DFT results

At the DFT (LDA) level, monoclinic ordered Cd0.25Zn0.75O (C2/m) shows an average electron effective mass of 0.18 m₀.
At the PET-OMat-S (machine-learned potential) level, orthorhombic HfMoTi2O8 (Pmmm) shows an average volume per atom of 11.6 Å3/atom.
At the PET-MAD-S 1.6 (machine-learned potential) level, orthorhombic InGa2N2As (Imm2) shows an average volume per atom of 16.0 Å3/atom.
At the DFT-PBEsol level, hexagonal LaRu3Si2 (P6/mmm) (+3% equibiaxial strain in (0001)) shows an average volume per atom of 16.5 Å3/atom. In experiments on unstrained LaRu3Si2 (P63/m), the volume is 16.55 Å³/atom (diffraction).